Calculated properties

Q: What does PBEsol give for Ni5Si in Cmmm (+1.6% biaxial strain in the (001) plane)?
A: The a-axis length is 3.558 Å, the cell parameter along the b axis is 10.40 Å, the unit cell dimension c is 3.406 Å, the calculated density is 8.474 g/cm^3, the mean distance to the closest neighbouring atom is 2.417 Å and the shortest Si–X distance (X in the first shell) is 2.418 Å.

Q: What does PBEsol give for NiPd2Fe in P4/mmm (-1% equibiaxial strain in (001))?
A: The electronic DOS in a window of about ±0.2 eV centered on the Fermi energy is 0.843 states/eV per atom, the spin polarization P close to the Fermi level is -62.50 %, the largest single-site spin moment (m_max) is 3.128 μ_B, the magnetocrystalline anisotropy energy (MAE, easy axis positive) is -0.021 meV atom⁻¹, the MCA energy density (+ easy axis, − easy plane) is -0.261 MJ/m³ and the mL (most magnetic element) is 0.069 μ_B.

Q: What does r2SCAN give for r-BN?
A: The effective mass of electrons is 0.50 mₑ.

Task: estimate the PET-OMAD-S (machine-learned potential) result for Pd2ZrPb3 in Fmm2.
Answer: E_f -0.2 eV per atom

Task: estimate the PBEsol result for Ti4VGa3 in I4/mmm.
Answer: C44 98.99 GPa, isotropic Poisson ratio (VRH) 0.329, aggregate compressional wave velocity VP 5.780 km/s, aggregate shear-wave velocity VS 2.918 km/s and θD from elastic constants 395.0 K

Task: estimate the PBEsol result for ordered Ge0.5625Si0.4375 in P3m1.
Answer: average volume per atom 21 Å3/atom

Task: estimate the PBEsol result for LaYbH2O4 in Pm.
Answer: photon energy at which the absorption coefficient reaches 10 μm⁻¹ 4.926 eV, optical reflectivity at a wavelength of 589 nm 12.09 %, optical constant n at 589 nm 2.066, 589 nm extinction coefficient 0.000, optical constant n at 193 nm 2.329 and 193 nm extinction coefficient 0.864

Q: What does BEEF-vdW give for SrHg2InBi in C2/m (+2% biaxial strain in the (010) plane)?
A: The average volume per atom is 33 Å3/atom.

Q: What does HSE06+D3 give for C4H6N2Se2Ge in Pmmn?
A: The calculated VBM–CBM gap is 4.3 eV.

Task: estimate the OFR2 result for Sc2GeAt2 in R-3m ((0001)-plane biaxial strain: -3%, cell clamped out of plane).
Answer: electronic DOS in a window of about ±0.2 eV centered on the Fermi energy 0.169 states/eV per atom

Task: estimate the LDA result for AuSn in P6/mmm (remark: doubtful: it relaxed to a cell whose proportions differ from the given one's by over 8%).
Answer: E_f 0.1 eV per atom
In experiments on AuSn (P63/mmc), the formation enthalpy is -30.5 kJ/mol, or -0.158 eV per atom (at 273 K, by metal solution calorimetry).

Q: What does PBEsol give for Ca4PSe2Cl in I4/mmm?
A: The E_f is -1.9 eV per atom.

Q: What does HSE06 give for Zr2TiCu3 in P4/mmm?
A: The electronic DOS in a window of about ±0.2 eV centered on the Fermi energy is 0.412 states/eV per atom, the spin polarization P close to the Fermi level is -9.33 % and the largest single-site spin moment (m_max) is 1.013 μ_B.

Q: What does HSE03 give for AlInSi2O6 in P312?
A: The calculated lowest direct band-gap energy E_dir is 1.791 eV and the hole effective mass (harmonic mean over directions) is 5.158 mₑ.

Q: What does r2SCAN give for Hf2PdNi3Al2 in P3m1?
A: The E_f is -0.7 eV per atom.

Task: estimate the LDA result for Ag2InGaTe4 in I-42m (remark: doubtful: it includes the strain energy of another functional's geometry).
Answer: E_f -0.2 eV per atom